Q: What does SCAN+rVV10 give for Rb₂NaCaF₆ [Fm3̄m] (under an applied pressure of 6 GPa) (remark: doubtful: a missing or small moment may come from starting with too little spin, or none)?
A: The electronic density of states near the Fermi level (within about 0.2 eV) is 1.822 states/eV per atom.

Q: What does DFT (PBEsol) give for CsGeSbCl₆ [P312]?
A: The lowest ω_opt(Γ) (< 0 if imaginary) is -77.79 cm-1, the average ε_∞ is 3.386, the polarization-averaged long-wavelength refractive index is 1.840 and the extraordinary minus ordinary refractive index is -0.242.

Q: What does GAM give for TiSi₃C₄ [P3m1]?
A: The volume is 11 Å³/atom.

Task: estimate the DFT (PBEsol) result for TlSb2O4Br [P4/mmm].
Answer: C13 36.97 GPa, C33 83.64 GPa, C44 22.63 GPa, median photon energy hν for optical transitions 5.148 eV, Poisson's ratio (Voigt–Reuss–Hill average) 0.297 and polycrystalline P-wave velocity 4.058 km/s

Task: estimate the HSE06 hybrid DFT result for LiIn₂AlCl₆ [Fm3̄m].
Answer: calculated E_gap 4.3 eV

Task: estimate the r2SCAN meta-GGA result for Pd₅Ge [C2/m].
Answer: calculated E_gap 0.0 eV

Task: estimate the HSEsol result for V2MoAu [P4/mmm] (on the lattice of Ti2MoAu).
Answer: calculated E_gap 0.0 eV

Q: What does r2SCAN meta-GGA give for V₅Ni [P2/m] (remark: without LO-TO splitting)?
A: The top zone-centre optical mode is 306 cm-1.

Q: What does HSE06+D3(BJ) give for Ti₄S₂Se₅Te [P3m1]?
A: The calculated E_gap is 0.0 eV.

Q: What does DFT-LDA give for Ba₂SrTl₂AsP₃ [Cm]?
A: The electronic density of states near the Fermi level (within about 0.2 eV) is 0.120 states/eV per atom.

Task: estimate the r2SCAN meta-GGA result for trigonal barium silicide [P3̄m1].
Answer: volume 26 Å³/atom
As measured, it has a volume of 25.20 Å³/atom (diffraction).

Task: estimate the DFT (PBEsol) result for Y₂Rh₂Cu [Immm].
Answer: lowest ω_opt(Γ) (< 0 if imaginary) 100.5 cm-1

Task: estimate the vdW-DF result for Nb₅Ag [Cmmm] (+3% uniaxial strain parallel to [100]).
Answer: electronic density of states near the Fermi level (within about 0.2 eV) 1.014 states/eV per atom, strain energy E_s 6.265 meV per atom and stress along the uniaxial loading direction (positive for tension) 3.314 GPa

Task: estimate the DFT-LDA result for wurtzite cadmium monoxide (ε_biax = +1.5% in the (101̄0) plane).
Answer: strain energy E_s 1.526 meV per atom and ⟨σ_∥⟩ (tension positive) 1.057 GPa

Task: estimate the optB88-vdW result for MoWRh₄Cu₂ [Cmmm].
Answer: volume 14 Å³/atom

Q: What does DFT-LDA give for RhAu₂Zn₄ [I4/mmm]?
A: The electronic density of states near the Fermi level (within about 0.2 eV) is 0.309 states/eV per atom.

Q: What does PET-MAD-S 1.6 (machine-learned potential) give for In3Al5P6As2 [R3m]?
A: The G_H is 37.91 GPa, the Hill Young's modulus E_H is 96.55 GPa, the C11 is 127.6 GPa, the C12 is 46.04 GPa, the C13 is 36.84 GPa and the C33 is 144.6 GPa.

Task: estimate the DFT (PBEsol) result for In₂Al₃As₃Bi₂ [Imm2].
Answer: electronic density of states near the Fermi level (within about 0.2 eV) 0.079 states/eV per atom, G_H 23.29 GPa, Hill Young's modulus E_H 60.93 GPa, Poisson's ratio (Voigt–Reuss–Hill average) 0.308, polycrystalline P-wave velocity 3.877 km/s and shear sound speed (polycrystalline) 2.041 km/s

Q: What does rMGGAC give for KAlSi [P6₃/mmc]?
A: The harmonic average of the effective mass of holes over crystal directions is 0.303 m_0.

Q: What does vdW-DF3-opt2 give for ZrWS₄ [P2/m]?
A: The calculated E_gap is 0.0 eV.

Q: What does HSE06 hybrid DFT give for YRh₂Sn [I4/mmm] (+3% [110]/[001] shear strain)?
A: The lowest ω_opt(Γ) (< 0 if imaginary) is 120.3 cm-1.

Q: What does TM give for ScAgS2 [P-421m]?
A: The volume is 19 Å³/atom.

Q: What does DFT-LDA give for Ag2PbSeTe2 [Cmc21]?
A: The electronic density of states near the Fermi level (within about 0.4 eV) is 0.566 states/eV per atom.

Task: estimate the DFT (PBEsol) result for InGaY₄Sb₆ [Cm].
Answer: volume 34 Å³/atom